DFT results

Calculations on Ag₂FeCl₄ (space group I4̄2m, no. 121) with r²SCAN+U+rVV10 yield a calculated E_gap of 2.07 eV.
With r2SCAN meta-GGA, we obtain for NaMn₂PN₄ (space group I4̄2m, no. 121) a calculated E_gap of 0.38 eV.
Calculations on NbBeB (space group P6̄m2, no. 187) with r2SCAN meta-GGA yield an average volume per atom of 10.1 Å³/atom.
With HSE06 hybrid DFT, we obtain for La₃SnSe₃ (space group C2, no. 5) a calculated smallest valence-to-conduction band separation at the same k-point of 0.53 eV.
With r²SCAN+rVV10, we obtain for Cs3Ag2O4 (space group Cmcm) an average volume per atom of 22.1 Å³/atom.
Calculations on NaLaNiRuO₆ (space group Pc, no. 7) with r²SCAN+U (remark: the magnetic order is undecided) yield a magnetic moment of 0.00 μB per atom.
Calculations on BaFeO₃ (space group P6₃mc, no. 186) with r²SCAN+U yield a density of 6.11 g/cm^3 and a ΔE vs. competing phases of 19 meV atom⁻¹. Experiment gives BaFeO3 (perovskite type) a density of 6.303 g/cm³ (X-ray cell volume).
With r²SCAN0, we obtain for gallium phosphate (space group Cc, no. 9) a calculated smallest valence-to-conduction band separation at the same k-point of 8.09 eV and a density of 3.00 g/cm^3. Measurements on GaPO4 (P3121) find a band gap of 7.1 eV. Measurements on GaPO4 (trigonal, P3121) find a density of 3.567 g/cm³.